Calculated properties

- La2Al2Ge [Cmcm]: DFT-PBEsol volume 24.9 Å³/atom
- Pb4Cd2TeSSe4 [C2]: PET-OMAD-S (machine-learned potential) volume 26.7 Å³/atom
- La4Pd5In [P4/mmm]: DFT-HSE06 volume 23.4 Å³/atom
- Ta6Mo [I4/mmm], at 6 GPa: OFR2 volume 16.9 Å³/atom
- Zn2HgTe3 [P1], -2.4% uniaxial strain along [001]: SevenNet-l3i5+D3(BJ) (machine-learned potential) volume 27.1 Å³/atom
- rutile HfO2 [P42/mnm]: MACE-MPA-0 (machine-learned potential) volume 12.7 Å³/atom; vs expt.: HfO2 (P21/c): volume = 11.53 Å³/atom (diffraction)
- In5GaAl2N4Sb4 [Pm]: DFT-PBEsol volume 22.0 Å³/atom
- fcc metallic silver, -1.5% biaxial strain in the (111) plane: MS-PBEl (remark: doubtful: the k-mesh, or the interpolation on it, may be too coarse) volume 16.9 Å³/atom; vs expt.: unstrained Ag (Fm-3m): volume = 17.06 Å³/atom (diffraction)
- Ti3HfC4 [Cmmm], -1% biaxial strain in the (001) plane: PET-OMat-S (machine-learned potential) volume 10.7 Å³/atom
- Mn5Fe3 [Cmmm]: MEAM (force field) volume 12.2 Å³/atom
- Ag3TaSSe3 [R3m], -1% biaxial strain in the (11-20) plane: PET-OMat-S (machine-learned potential) volume 29.9 Å³/atom
- SnPt2S2Se4 [P3m1]: rev-vdW-DF2 volume 21.6 Å³/atom
- Cu3AsTe4 [I-42m]: optB88-vdW volume 28.3 Å³/atom
- K2CaZrSe4 [P2/m]: DFT-HSE06 volume 28.1 Å³/atom
- CeIrCoSi2 [I-4m2]: MACE-MPA-0 (machine-learned potential) volume 16.3 Å³/atom
- La4PdPt3Si4 [Cc]: PET-OMat-S (machine-learned potential) volume 22.4 Å³/atom
- MgPd6In [P4/mmm]: DFT-PBEsol volume 15.3 Å³/atom
- TiNiCu2 [P21/m]: DFT-HSE06 volume 12.6 Å³/atom
- GaPbIO6 [P312]: DFT-HSE06 volume 13.9 Å³/atom
- KAsHf2O6 [Amm2]: PET-MAD-S 1.6+D3(BJ) (machine-learned potential) volume 13.8 Å³/atom
- CaMnTeSO8 [P3m1]: DFT-r2SCAN volume 14.5 Å³/atom
- magnesium telluride [P42/mnm], -0.5% uniaxial strain along [100]: r2SCAN+SOC volume 35.2 Å³/atom; vs expt.: unstrained MgTe (P63mc): volume = 32.42 Å³/atom (diffraction)
- Na2PtS2 [Immm], -0.8% uniaxial strain along [010]: DFT-HSE06 volume 19.9 Å³/atom
- TaNb9 [P4/mmm], -1% biaxial strain in the (001) plane: GFN1-xTB (tight binding) volume 18.6 Å³/atom